Formula	Symmetry	Case	Functional	Volume [Å³ per atom]	observed
cubic TaTiSi	F4̄3m	-	DFT-PBEsol	18.7	-
NaAuO	P4/mmm	-	DFT-PBE	16.4	-
trigonal GdYbAl₂O₆	P3̄m1	-	MACE-MPA-0+D3(BJ) (machine-learned potential)	11.9	-
tetragonal NbWO₄	I4̄m2	+2.4% biaxial strain in the (001) plane	DFT-PBE	12.0	-
willemite-II silicon nitride	-	-	LAK	9.6	Si3N4 (P63/m): volume 10.39 Å³/atom (200 K, diffraction)
orthorhombic LiSbCr₂O₆	Cmm2	-	PBE+U	12.6	-
tetragonal Pb₃SnS₄	P4/mmm	+1.6% biaxial strain in the (110) plane	LAK	28.4	-
orthorhombic ordered In₀.₂₅Ga₀.₇₅As₀.₇₅Sb₀.₂₅	Pmm2	-	PET-OMat-S (machine-learned potential)	26.7	-
CdZnTe2	Cm	+3% biaxial strain in the (001) plane	MACE-MPA-0+D3(BJ) (machine-learned potential)	32.6	-
Hf2Ta3C5	R-3m	+1% uniaxial strain along [1-100]	optB88-vdW	11.8	-
orthorhombic ordered Hf₀.₈Zr₀.₂N	Immm	+1.5% biaxial strain in the (001) plane	DFT-r2SCAN	11.8	-
rhombohedral CuAlTi₂O₆	R3	-2.25% biaxial strain in the (0001) plane	PET-MAD-S 1.6 (machine-learned potential)	9.5	-
CaBiS2F	P4/nmm	-	PBE+D3(BJ)	21.2	-
BaZnOS	Cmcm	-	DFT-r2SCAN	19.5	volume 19.47 Å³/atom (240 K, diffraction)
Al8Te4Se3S	P3m1	-3.6% biaxial strain in the (0001) plane	PBE+D3(BJ)	25.5	-
RbKCo2O4	P-1	-	PBE+U	18.0	-